Calculated properties

GeSi2O6 (C2)
functional: DFT-r2SCAN
bulk modulus: 42 GPa

PbBi2Po2Te2 (R-3m, No. 166)
functional: optB86b-vdW
volume: 35 Å³ per atom

Na3PO2S2 (sodium dithiophosphate) (Cm, No. 8)
functional: r²SCAN+rVV10
volume: 18 Å³ per atom
expt.: Na3PO2S2 (Pbca): volume 18.17 Å³/atom (diffraction)

L12 HoAl3
functional: DFT-r2SCAN
volume: 19 Å³ per atom
expt.: HoAl3 (R-3m): volume 18.98 Å³/atom (diffraction)